{"compound": "Ba1 Br1 Fe1 Mg2 Te4", "space_group": "No. 140", "method": "GGA-PBE", "maximum local moment m_max [μ_B]": 3.15, "magnetisation μ0M [T]": 0.00, "absolute spin polarisation at the Fermi level [%]": 0.0, "lowest energy among non-FM spin configurations, referenced to FM [meV per magnetic atom]": -177.2}
{"compound": "double perovskite Ca2FeIrO6", "method": "r²SCAN", "maximum local moment m_max [μ_B]": 3.75, "magnetisation μ0M [T]": 0.00, "absolute spin polarisation at the Fermi level [%]": 0.0}
{"compound": "Ac7CoN2", "space_group": "P-3m1", "method": "r²SCAN", "maximum local moment m_max [μ_B]": 1.66, "magnetisation μ0M [T]": 0.05, "absolute spin polarisation at the Fermi level [%]": 7, "lowest energy among non-FM spin configurations, referenced to FM [meV per magnetic atom]": 30}
{"compound": "Cr1 F6 Li2", "space_group": "No. 14", "method": "r2SCAN+U", "remark": "the magnetic order is undecided", "maximum local moment m_max [μ_B]": 1.64, "magnetisation μ0M [T]": 0.25, "lowest energy among non-FM spin configurations, referenced to FM [meV per magnetic atom]": 0.0}
{"compound": "F1 Li2 Mn1 O2", "space_group": "No. 12", "method": "r2SCAN+U", "maximum local moment m_max [μ_B]": 3.30, "magnetisation μ0M [T]": 0.00, "lowest energy among non-FM spin configurations, referenced to FM [meV per magnetic atom]": -60}
{"compound": "Co1 Mn1 Sb1", "space_group": "No. 62", "method": "r²SCAN", "maximum local moment m_max [μ_B]": 3.87, "magnetisation μ0M [T]": 1.18, "absolute spin polarisation at the Fermi level [%]": 100, "lowest energy among non-FM spin configurations, referenced to FM [meV per magnetic atom]": 55, "experiment": "Co1 Mn1 Sb1 (Fm-3m): saturation moment per atom 1.333 μB (magnetization)"}
{"compound": "1T-MnSe2", "space_group": "P-3m1", "method": "r2SCAN+rVV10", "maximum local moment m_max [μ_B]": 3.33, "magnetisation μ0M [T]": 0.57, "absolute spin polarisation at the Fermi level [%]": 82, "lowest energy among non-FM spin configurations, referenced to FM [meV per magnetic atom]": 20, "experiment": "MnSe2 (P-3m1): saturation moment per atom 1.3 μB (monolayer, film, approximate, MBE-grown on GaSe-seeded GaAs); MnSe2 (pyrite, Pa-3): ordered moment 5 μB (for Mn)"}
{"compound": "Gd2 O2 S3 Th1", "space_group": "No. 107", "method": "r²SCAN", "maximum local moment m_max [μ_B]": 6.95, "magnetisation μ0M [T]": 0.00, "lowest energy among non-FM spin configurations, referenced to FM [meV per magnetic atom]": -2}
{"compound": "CoPd", "space_group": "R-3m", "method": "r²SCAN", "maximum local moment m_max [μ_B]": 2.15, "magnetisation μ0M [T]": 1.00, "absolute spin polarisation at the Fermi level [%]": 76, "lowest energy among non-FM spin configurations, referenced to FM [meV per magnetic atom]": 97, "experiment": "CoPd (phase not stated): ordered moment 1.97 μB (for Co, neutron diffraction); CoPd (Fm-3m): saturation moment per atom 1.16 μB (extrapolated to 0 K and infinite field, magnetic induction)"}
{"compound": "GdO(OH)", "space_group": "Pmn21", "method": "r2SCAN+rVV10", "maximum local moment m_max [μ_B]": 6.84, "magnetisation μ0M [T]": 0.00, "lowest energy among non-FM spin configurations, referenced to FM [meV per magnetic atom]": -2}
{"compound": "Ba2 Lu1 Mo1 O6", "space_group": "No. 71", "method": "r2SCAN+U", "maximum local moment m_max [μ_B]": 0.54, "magnetisation μ0M [T]": 0.00, "lowest energy among non-FM spin configurations, referenced to FM [meV per magnetic atom]": -3}
{"compound": "Co2 N1 Ti4", "space_group": "No. 227", "method": "r²SCAN", "maximum local moment m_max [μ_B]": 0.91, "magnetisation μ0M [T]": 0.00, "absolute spin polarisation at the Fermi level [%]": 0.0, "lowest energy among non-FM spin configurations, referenced to FM [meV per magnetic atom]": -12}
{"compound": "C1 Cl2 Cr3 N1", "space_group": "No. 160", "method": "r2SCAN+rVV10", "remark": "the magnetic order is undecided", "maximum local moment m_max [μ_B]": 2.39, "magnetisation μ0M [T]": 0.39, "lowest energy among non-FM spin configurations, referenced to FM [meV per magnetic atom]": -278}
{"compound": "tetragonal dimanganese arsenide", "space_group": "No. 129", "method": "GGA-PBE", "maximum local moment m_max [μ_B]": 3.11, "magnetisation μ0M [T]": 0.00, "absolute spin polarisation at the Fermi level [%]": 0.0, "lowest energy among non-FM spin configurations, referenced to FM [meV per magnetic atom]": -77, "experiment": "ordered moment 3.5 μB (for Mn, neutron powder diffraction)"}
{"compound": "Fe3 Si1 Y2", "space_group": "No. 194", "method": "r²SCAN", "maximum local moment m_max [μ_B]": 2.56, "magnetisation μ0M [T]": 0.00, "absolute spin polarisation at the Fermi level [%]": 0.0, "lowest energy among non-FM spin configurations, referenced to FM [meV per magnetic atom]": -90}
{"compound": "Mn3 N1 Zr1", "space_group": "No. 123", "method": "r2SCAN+rVV10", "maximum local moment m_max [μ_B]": 3.70, "magnetisation μ0M [T]": 0.53, "absolute spin polarisation at the Fermi level [%]": 13, "lowest energy among non-FM spin configurations, referenced to FM [meV per magnetic atom]": -149}
{"compound": "Co1 O2 Rb1", "space_group": "No. 129", "method": "r2SCAN+rVV10", "maximum local moment m_max [μ_B]": 2.58, "magnetisation μ0M [T]": 0.00}
{"compound": "Cs2Fe(SO4)F2", "space_group": "P21/m", "method": "r2SCAN+U", "remark": "the magnetic order is undecided", "maximum local moment m_max [μ_B]": 3.47, "magnetisation μ0M [T]": 0.25, "lowest energy among non-FM spin configurations, referenced to FM [meV per magnetic atom]": 0.0}
{"compound": "Cl5 Cs2 Fe1", "space_group": "No. 123", "method": "r2SCAN+rVV10", "maximum local moment m_max [μ_B]": 3.94, "magnetisation μ0M [T]": 0.00, "lowest energy among non-FM spin configurations, referenced to FM [meV per magnetic atom]": -117}
{"compound": "As2 Mn1 Ni2 V1", "space_group": "No. 115", "method": "r²SCAN", "maximum local moment m_max [μ_B]": 3.91, "magnetisation μ0M [T]": 0.79, "absolute spin polarisation at the Fermi level [%]": 100, "lowest energy among non-FM spin configurations, referenced to FM [meV per magnetic atom]": 57}
{"compound": "trimanganese bis(orthophosphate)", "space_group": "No. 64", "method": "r2SCAN+U", "maximum local moment m_max [μ_B]": 4.24, "magnetisation μ0M [T]": 0.00, "lowest energy among non-FM spin configurations, referenced to FM [meV per magnetic atom]": -40.1}
{"compound": "F6 Mn1 Zn1", "space_group": "No. 148", "method": "GGA-PBE", "maximum local moment m_max [μ_B]": 2.39, "magnetisation μ0M [T]": 0.34, "lowest energy among non-FM spin configurations, referenced to FM [meV per magnetic atom]": 1, "experiment": "saturation moment per atom 0.359 μB (LiSbF6 type, 4.2 K, magnetization vs 1/H)"}
{"compound": "CsMnVO4", "space_group": "P1", "method": "r2SCAN+U", "maximum local moment m_max [μ_B]": 3.98, "magnetisation μ0M [T]": 0.00, "lowest energy among non-FM spin configurations, referenced to FM [meV per magnetic atom]": -6}
{"compound": "Co4 Li1 Mn1 Si2", "space_group": "No. 141", "method": "r²SCAN", "maximum local moment m_max [μ_B]": 3.00, "magnetisation μ0M [T]": 0.69, "absolute spin polarisation at the Fermi level [%]": 38, "lowest energy among non-FM spin configurations, referenced to FM [meV per magnetic atom]": 46}
{"compound": "Mn1 O8 V2 Zr1", "space_group": "No. 12", "method": "r2SCAN+U", "maximum local moment m_max [μ_B]": 4.16, "magnetisation μ0M [T]": 0.00, "lowest energy among non-FM spin configurations, referenced to FM [meV per magnetic atom]": -3}
{"compound": "Al1 Fe1 O5 Sr2", "space_group": "No. 1", "method": "r2SCAN+U", "maximum local moment m_max [μ_B]": 3.98, "magnetisation μ0M [T]": 0.00, "lowest energy among non-FM spin configurations, referenced to FM [meV per magnetic atom]": -44.6}
{"compound": "Ba2 Mn1 O6 Ti1", "space_group": "No. 166", "method": "r2SCAN+U", "maximum local moment m_max [μ_B]": 2.65, "magnetisation μ0M [T]": 0.00, "lowest energy among non-FM spin configurations, referenced to FM [meV per magnetic atom]": -6}
{"compound": "Mo9 O25 P1", "space_group": "No. 1", "method": "r2SCAN+U", "maximum local moment m_max [μ_B]": 1.41, "magnetisation μ0M [T]": 0.00}
{"compound": "F6 Rb2 Re1", "space_group": "No. 225", "method": "r2SCAN+rVV10", "maximum local moment m_max [μ_B]": 1.46, "magnetisation μ0M [T]": 0.00, "lowest energy among non-FM spin configurations, referenced to FM [meV per magnetic atom]": -1}
{"compound": "Mg1 Mn2 Zn1", "space_group": "No. 216", "method": "r²SCAN", "maximum local moment m_max [μ_B]": 3.89, "magnetisation μ0M [T]": 0.01, "absolute spin polarisation at the Fermi level [%]": 21, "lowest energy among non-FM spin configurations, referenced to FM [meV per magnetic atom]": -298}
{"compound": "Fe1 Na2 Ni1 O4", "space_group": "No. 2", "method": "r2SCAN+U", "maximum local moment m_max [μ_B]": 3.97, "magnetisation μ0M [T]": 0.00, "lowest energy among non-FM spin configurations, referenced to FM [meV per magnetic atom]": -21}
{"compound": "SrFe3O6", "space_group": "C2/m", "method": "r²SCAN", "maximum local moment m_max [μ_B]": 3.81, "lowest energy among non-FM spin configurations, referenced to FM [meV per magnetic atom]": -55}